First-principles data

HISS run on Fe4ScSi2 in P4_2/mnm, (001) slab, 3.7 Å thin film (remark: doubtful) finished: calculated band gap Eg = 0.32 eV
hybrid DFT (HSE06) run on HfO4V, (001) surface slab, ~10 Å thick ({110} of the parent tetragonal lattice) (remark: doubtful) finished: calculated band gap Eg = 1.42 eV
DFT (PBEsol) run on As4B2GaIn in P1, (010) slab, 3.7 Å thin film finished: calculated band gap Eg = 1.16 eV
evGW0@PBEsol run on orthorhombic ZnGeN2 in Pna21 finished: calculated band gap Eg = 3.30 eV; vs measured: band gap 3.3 eV (orthorhombic)
DFT (PBEsol) run on Fe2Ni5 in C2/c, (100) slab, 10.9 Å thin film finished: calculated band gap Eg = 0.00 eV
HISS run on Ge2NbSc2Ta, (001) surface slab, thickness ≈ 15 Å, Ti substituted for the outermost Sc finished: calculated band gap Eg = 0.00 eV
hybrid DFT (HSE06) run on Ni4Sn6Y in I-42m, (001) slab, 9.3 Å thin film finished: calculated band gap Eg = 0.00 eV
HSE06+D3 run on Br7ILi2Y2 in Cm finished: calculated band gap Eg = 3.74 eV
r2SCAN+D3(BJ) run on CdLaMg5Y in P4/mmm finished: calculated band gap Eg = 0.00 eV
DFT (r2SCAN) run on InGaP2 in P3m1, (11-20) surface, 6.0 Å film finished: calculated band gap Eg = 1.35 eV; vs measured: InGaP2 (phase not stated): band gap 1.83 eV (p-type)
PBE0 run on AsGa4InP4 in C2 finished: calculated band gap Eg = 2.54 eV
DFT (r2SCAN) run on Ga2Rh2Y, (100) surface slab, approximately 8 Å thick, indexed in the ordered unit cell, with Ge on the outermost Ga sites finished: calculated band gap Eg = 0.00 eV
hybrid DFT (HSE06) run on HgMgTlY in F-43m, (110) slab, 12.7 Å thin film finished: calculated band gap Eg = 0.00 eV
DFT (r2SCAN) run on AlCoCu5 in R3m, (11-20) slab, 5.1 Å thin film finished: calculated band gap Eg = 0.00 eV
HSE06+D3(BJ) run on NbSe5 in Cmcm, nanosheet, 1 monolayer finished: calculated band gap Eg = 0.00 eV
N12 run on La8Sb2SeS5 in Fmmm finished: calculated band gap Eg = 0.00 eV
HSEsol run on Ag2ScY3 in P4/mmm finished: calculated band gap Eg = 0.00 eV
hybrid DFT (HSE06) run on NbO8Sc2Ta in I-4 finished: calculated band gap Eg = 4.98 eV
DFT (r2SCAN) run on 1T-CrS2 finished: calculated band gap Eg = 0.00 eV
DFT (LDA) run on AuIn4Ti5 in P4/mmm finished: calculated band gap Eg = 0.00 eV
SOGGA run on Ba2N in R-3m, (10-11) slab, 10.1 Å thin film finished: calculated band gap Eg = 0.00 eV; vs measured: bulk Ba2N (R-3m): band gap 0 eV (metallic, no gap)
DFT (r2SCAN) run on GaGe2V5 in I4/mcm, (101) slab, 6.4 Å thin film finished: calculated band gap Eg = 0.00 eV
hybrid DFT (HSE06) run on Ag4As2Ba in P4_2/mnm, (001) slab, 4.3 Å thin film finished: calculated band gap Eg = 1.48 eV
hybrid DFT (HSE06) run on AgPt2Zn2, (100) surface slab, approximately 7 Å thick, indexed in the ordered unit cell, with Rh on the outermost Pt sites finished: calculated band gap Eg = 0.00 eV
DFT (LDA) run on InSn in Pmmn, (001) slab, 20.1 Å thin film finished: calculated band gap Eg = 0.00 eV; vs measured: bulk InSn (phase not stated): band gap 0 eV (a metal, no gap)
hybrid DFT (HSE06) run on TaAu, (101) film, about 12 Å thick ({111} on the underlying cubic axes) finished: calculated band gap Eg = 0.00 eV
optPBE-vdW run on awaruite (FeNi3), (311) slab, 4.2 Å thin film finished: calculated band gap Eg = 0.00 eV
PBEsol+DMFT run on CrPt5 in P4/mmm finished: calculated band gap Eg = 0.00 eV
hybrid DFT (HSE06) run on MgAl2GeN4 in I-42m, (100) surface, 9.0 Å film finished: calculated band gap Eg = 0.83 eV
DFT (LDA) run on CsAuSe2S in C2/c finished: calculated band gap Eg = 1.53 eV
DFT (PBEsol) run on F4Fr5H in I4/m, (100) slab, 9.7 Å thin film finished: calculated band gap Eg = 2.08 eV
hybrid DFT (HSE06) run on AgAsLa2 in Cmcm finished: calculated band gap Eg = 0.00 eV